Task: estimate the PET-OMat-S (machine-learned potential) result for PdK2S2 in Cmc21, no. 36.
Answer: mean atomic volume 25.6 Å^3/atom

Task: estimate the rMS-RPBEl result for PdF3 (palladium trifluoride) in R-3c, no. 167.
Answer: mean atomic volume 14.8 Å^3/atom
Experiment gives it a volume of 12.78 Å³/atom (diffraction).

Task: estimate the GGA-PBEsol result for Hf2NbV5S12 in P1 (+3.6% biaxial strain in the (001) plane).
Answer: mean atomic volume 19.8 Å^3/atom

Task: estimate the PET-OMat-S (machine-learned potential) result for Au2CuPt6La3 in C2/m, no. 12.
Answer: mean atomic volume 19.4 Å^3/atom

Q: What does GGA-PBEsol give for Rh7Ga in Fm-3m (+1.6% uniaxial strain along [001])?
A: The mean atomic volume is 13.6 Å^3/atom.

Task: estimate the MS0 result for Y8Ru2CoNi in P422.
Answer: mean atomic volume 24.2 Å^3/atom

Task: estimate the HSE06 hybrid DFT result for AlLuY2S6 in R3, no. 146.
Answer: mean atomic volume 22.6 Å^3/atom

Q: What does MACE-MPA-0 (machine-learned potential) give for ordered Cd0.75Mg0.25O in Pmmm, no. 47?
A: The mean atomic volume is 12.7 Å^3/atom.

Task: estimate the vdW-DF-cx result for CaSiF6 (calcium hexafluorosilicate) in Fm-3m, no. 225.
Answer: mean atomic volume 15.6 Å^3/atom

Task: estimate the LAK result for K2CsBr3 in Immm, no. 71 (6 GPa).
Answer: mean atomic volume 32.3 Å^3/atom

Task: estimate the r2SCAN meta-GGA result for LaIn2Al2 in I4/mmm.
Answer: mean atomic volume 24.3 Å^3/atom

Q: What does Tersoff (force field) give for Ge (germanium) in Ia-3, no. 206?
A: The mean atomic volume is 21.0 Å^3/atom.
In experiments on Ge (Fd-3m), the volume is 22.64 Å³/atom (298 K, diffraction).

Q: What does PET-OMat-S (machine-learned potential) give for PdAuIn2 in P4/mmm?
A: The mean atomic volume is 19.5 Å^3/atom.

Q: What does PBEsol+D3(BJ) give for ZnAg2SiS4 in Pc, no. 7?
A: The mean atomic volume is 19.6 Å^3/atom.

Task: estimate the SevenNet-l3i5 (machine-learned potential) result for Mn2CoGa in F-43m (+1.6% biaxial strain in the (111) plane).
Answer: mean atomic volume 12.7 Å^3/atom

Q: What does r2SCAN meta-GGA give for LaCaAsS in R3m, no. 160?
A: The mean atomic volume is 26.9 Å^3/atom.

Task: estimate the GGA-PBEsol result for AlGa2AsS3 in Cm, no. 8.
Answer: mean atomic volume 22.2 Å^3/atom

Q: What does HSE06 hybrid DFT give for SbTe5 in P2/m, no. 10 (+1% equibiaxial strain in (001))?
A: The mean atomic volume is 32.8 Å^3/atom.

Q: What does HSE06 hybrid DFT give for SnHgCuAgS4 in I-4, no. 82?
A: The mean atomic volume is 23.2 Å^3/atom.

Task: estimate the GGA-PBEsol result for GaIrSrBa in R3m, no. 160.
Answer: mean atomic volume 33.5 Å^3/atom

Task: estimate the r2SCAN+D3(BJ) result for GaCl2Br in C2/m, no. 12 (4.5 GPa).
Answer: mean atomic volume 24.4 Å^3/atom

Q: What does r2SCAN meta-GGA give for AlZnSc2 in P4/mmm, no. 123?
A: The mean atomic volume is 18.9 Å^3/atom.

Q: What does GGA-PBEsol give for Ti2W2CN in Imm2?
A: The mean atomic volume is 12.1 Å^3/atom.

Q: What does rVV10 give for Y2CBr2 in R-3m?
A: The mean atomic volume is 24.0 Å^3/atom.

Task: estimate the PET-OMat-S (machine-learned potential) result for GaV2ZrN in Cmcm, no. 63.
Answer: mean atomic volume 13.7 Å^3/atom

Q: What does r2SCAN meta-GGA give for Zn4BeS5 in I-4m2, no. 119?
A: The mean atomic volume is 18.5 Å^3/atom.

Q: What does DFT-LDA give for GaPdLi2 in F-43m, no. 216?
A: The mean atomic volume is 13.1 Å^3/atom.

Task: estimate the PET-MAD-S 1.6 (machine-learned potential) result for rhombohedral double perovskite TaBiBa2O6 (15 GPa).
Answer: mean atomic volume 14.3 Å^3/atom

Q: What does r2SCAN meta-GGA give for BaHBr2 in P2/m, no. 10?
A: The mean atomic volume is 29.2 Å^3/atom.

Q: What does r2SCAN meta-GGA give for La4O in Pm-3m, no. 221?
A: The mean atomic volume is 28.1 Å^3/atom.

Q: What does r2SCAN meta-GGA give for LaO2 in P-1, no. 2?
A: The mean atomic volume is 16.2 Å^3/atom.

Task: estimate the DFT-LDA result for ordered TiNiGe0.5Si0.5 in R3m, no. 160.
Answer: mean atomic volume 14.0 Å^3/atom